Computed values

We ran EAM (force field) on Co5 Mo1 Pt6 in Immm, No. 71 and found that its softest optical mode frequency at q = 0 (negative if unstable) is 63.90 cm^-1.
We ran HSE12s on Co3 Fe2 Mn1 Ni2 in P-4m2, No. 115 (in the MnCo₃Pt₂Ni₂ lattice) and found that its magnetic moment is 2.27 Bohr magnetons per atom.
When Y2OsNiGe4 in Amm2 is calculated with DFT-PBEsol, the N(E) within ~0.2 eV of EF is 0.533 states/eV per atom, the VRH shear modulus G is 29.92 GPa, the VRH Young's modulus is 82.50 GPa, the VRH Poisson's ratio is 0.379, the longitudinal acoustic velocity (polycrystalline average) is 4.330 km/s and the polycrystalline transverse sound velocity is 1.913 km/s.
When Co1 Mo1 Zr4 in I422, No. 97 (in the Zr₄FeCo lattice) is calculated with DFT-r2SCAN, the N(E) within ~0.2 eV of EF is 1.130 states/eV per atom.
We ran DFT-PBEsol on ordered In₄BiAs₀.₅P₁.₅ in Pm, No. 6 and found that its bulk modulus B0 is 56 GPa.
When La1 O4 Y2 in Cmcm, No. 63 (-1.5% (001) biaxial strain) is calculated with HISS, the calculated band gap Eg is 0.00 eV.
We ran DFT-r2SCAN on B6 Ta4 V1 in Cmmm, No. 65 and found that its N(E) within ~0.4 eV of EF is 0.293 states/eV per atom.
We ran DFT-PBEsol on Pd3Co in P63/mmc and found that its N(E) within ~0.2 eV of EF is 1.378 states/eV per atom, its spin polarisation near the Fermi level is -73.25 % and its maximum local spin moment is 2.074 Bohr magnetons. In experiments on Pd3Co (alloy, Fm-3m), the ordered moment is 2 μB (for Co, neutron diffuse scattering).